Calculated properties

Crystal  Space group  Case  Functional  Result  experimental value
CsBaN3Cl2  Pnma  -  a learned potential, harmonic, on a structure that the potential relaxed and DFT didn't  frequency of the softest zone-centre optic mode with a machine-learning interatomic potential (negative when imaginary) -30 cm-1; highest zone-centre mode wavenumber from an ML force field neglecting LO/TO splitting 2149 cm-1; lowest phonon frequency at cell-doubling wavevectors from a machine-learning potential (negative if imaginary) -33 cm-1; largest imaginary phonon frequency from a machine-learning potential (given as negative, 0 if none) -33 cm-1; phonon ω_max (MLIP) 2166 cm-1  -
CaCl2  Pbcn  -  a symmetry test for polarity (on r²SCAN+rVV10's structure)  ideal switching field 0.0 MV/cm  -
Pd2Au  Pnma  -  r²SCAN  mass density 14.40 g/cm3; energy above the convex hull of competing phases 7 meV per atom; atomisation energy per atom 3.94 eV/atom; DOS at the Fermi level 1.01 per eV per atom  -
KN3  C2/m  -  HSE06  calculated band-gap energy 5.29 eV  -
NiAs-type PtBi  P63/mmc  -  anisotropic Eliashberg theory in PBEsol  T_c (aniso. Eliashberg) 0.6 K  superconducting temperature 1.21 K (B8_1)
LiMgIn2  I4/mmm  -  PBEsol  mass density 5.15 g/cm3; DOS at the Fermi level 0.33 per eV per atom  -
Ca3O2(OH)2  P63mc  start: r²SCAN  GW (G0W0@r²SCAN)  calculated band-gap energy 6.88 eV  -
BaZnIn3  I4mm  -  phonons alone in r²SCAN, at 300 K  electron MFP at 300 K from r²SCAN 9.4 nm  -
Nb4CoSi  P4/mcc  -  r²SCAN  magnetic moment 0.00 Bohr magnetons per atom  -
SrCdGe2O6  R3  -  DD-r²SCANH with spin-orbit coupling  calculated band-gap energy 4.97 eV  -
VB2  I41/amd  -  r²SCAN  ρ(300 K) 12.6 uOhm cm  VB2 (P6/mmm): resistivity 41 μΩ cm (295 K)
Ti2PbC MAX phase  -  -  r²SCAN  mass density 8.39 g/cm3; energy above the convex hull of competing phases -32 meV per atom; atomisation energy per atom 5.62 eV/atom; DOS at the Fermi level 0.52 per eV per atom  density 8.55 g/cm³ (theoretical density from lattice parameters)
KTaTe2  R3m  -  r²SCAN+rVV10  average volume per atom 27.6 Å³ per atom  -
YIr3GaSi  C2/m  -  r²SCAN  average volume per atom 16.5 Å³ per atom  -
CaYN2H  R3m  -  r²SCAN+rVV10  mass density 4.22 g/cm3; atomisation energy per atom 5.02 eV/atom  -
NaLa(SO4)2·H2O  P3121  -  HSE06  calculated smallest valence-to-conduction band separation at the same k-point 7.74 eV  -
Sr(N3)2  R-3m  -  r²SCAN  static k value 8.8  Sr(N3)2 (Fddd): static permittivity 8.3
Rb2S2  P-62m  -  r²SCAN+rVV10  formation enthalpy -1.10 eV/atom  -
Na2TeI2Cl4  C2/m  -  r²SCAN, of the electrons alone, at long wavelengths  optical anisotropy Δn 0.510; refraction index 2.130  -
cubic CaF2  -  -  HSE06, of the electrons alone, at long wavelengths  optical anisotropy Δn 0.000; refraction index 1.451  refractive index 1.43 (typical value); CaF2 (Fm-3m): size of the birefringence 0.0025 (evaporated film, from columnar microstructure, optic axis normal to film)
AlVO4  C2/m  -  r²SCAN+rVV10  frequency of the softest optical mode at the Brillouin-zone center 137 cm-1; highest optical phonon frequency for q → 0 including the nonanalytic term 1082 cm-1; average frequency ω_avg of the polar lattice vibrations 272 cm-1  -
In2W2O7  P-1  -  HSE06  calculated smallest valence-to-conduction band separation at the same k-point 1.79 eV  -
TaRuAs  F-43m  -  r²SCAN  formation enthalpy -0.52 eV/atom  -
Cs3GaS3  C2/m  -  HSE06  calculated smallest valence-to-conduction band separation at the same k-point 3.64 eV  -
AgGaSiSe4  P1  -  r²SCAN  magnetic moment 0.00 Bohr magnetons per atom  -
CaAlSiN3  Cc  -  r²SCAN  magnetic moment 0.00 Bohr magnetons per atom  -
Ag3IrNb2S6  R-3m  -  r²SCAN+rVV10  magnetic moment 0.00 Bohr magnetons per atom  -
TiBeSi  P-6m2  -  r²SCAN  300 K resistivity of 8-nm-wide square nanowires calculated with the r²SCAN functional 31.5 uOhm cm  -
Na2Ca(CO3)2  R-3  -  r²SCAN  static k value 6.9  -
P4S5  P21/m  gap: HSE06  the Bethe-Salpeter equation (on r²SCAN's bands, from HSE06's gap)  excitation energy of the lowest bright exciton (using the HSE06 band gap) 2.75 eV  -
LuCu2Ga  Fm-3m  -  a learned potential, at 300 K with vibrations, on a structure that the potential relaxed and DFT didn't  volume at 300 K from a machine-learned potential including vibrational effects 15.88 Å³ per atom  -
ZnF2  C2/m  -  r²SCAN  magnetic moment 0.00 Bohr magnetons per atom  -